- Ba$_3$CaO$_4$ (Cmmm), fixed Sr$_3$CaO$_4$ cell: B3LYP calculated direct band gap 2.773 eV
- MnNiPdSe6 (P312): r2SCAN+rVV10 (remark: not the ground state) net spin moment 0.3 μ_B/atom
- Ag4Sn2Se3STe2 (P1): PBEsol G$_{Hill}$ 12.77 GPa, Young's modulus (Voigt–Reuss–Hill average) 35.30 GPa, maximum zone-centre phonon frequency ω$_{max}$ of the modelled cell 324.6 cm^-1, E$_{mix}$ (ref. Ag$_2$SnSe$_2$Te and Ag$_2$SnS$_2$Te, both Cmc21) -0.307 meV atom⁻¹, VRH Poisson's ratio 0.382, longitudinal wave speed c$_L$ in a polycrystal 3.365 km s⁻¹
- Cs$_2$Te$_5$ (C2/m): r2SCAN electron effective mass 0.32 m_0
- ZrNi$_2$Cu (I$\bar{4}$m2): EAM (force field) volume per atom 13 A^3/atom
- AuB (P4/nmm): HSE06 calculated band gap E$_g$ 0.0 eV
- Ca3Pd6Sn2Pb (C2/m): MACE-MPA-0 (machine-learned potential) formation energy -0.7 eV atom⁻¹
- BaHgAsH (P4/nmm), -1.5% biaxial strain in the (001) plane, other dimensions held: HSE06 (remark: doubtful: it relaxed to a cell whose proportions differ from the given one's by over 8%) E$_{strained}$ − E$_{unstrained}$ 3.619 meV atom⁻¹, mean biaxial stress (tension positive) -1.778 GPa
- β-ZrSi, ε$_{biax}$ = +1% in the (010) plane: HSE06 volume per atom 18 A^3/atom; vs experiment: unstrained ZrSi (Cmcm): volume 17.49 Å³/atom (diffraction)
- Cs$_2$Na$_2$OAt$_2$ (I4/mmm): HSE06 B$_0$ 11 GPa
- TaVW2 (P2/m): HSE06 calculated band gap E$_g$ 0.0 eV
- Cs2NaIrCl6 (Fm-3m): PBEsol volume per atom 27 A^3/atom
- Se$_5$S$_3$ (P1), external pressure of 4 GPa: rVV10 calculated direct band gap 0.865 eV
- Sn$_2$GeS$_3$Se$_3$ (P3m1): r2SCAN+D3(BJ) (remark: without LO-TO splitting) highest phonon wavenumber at q = 0 (without LO–TO splitting) 344 cm^-1
- MgLaCuP$_2$ (P3m1): HSE06 calculated direct band gap 1.845 eV
- BaSrLaCa3 (I4/mmm): r2SCAN density of electronic states g(E) within roughly 0.4 eV on either side of the Fermi level 1.453 states/eV per atom, maximum zone-centre phonon frequency ω$_{max}$ of the modelled cell 146.3 cm^-1, E$_{mix}$ (ref. BaSr$_2$Ca$_3$ and BaLa$_2$Ca$_3$, both P4/mmm) 25.53 meV atom⁻¹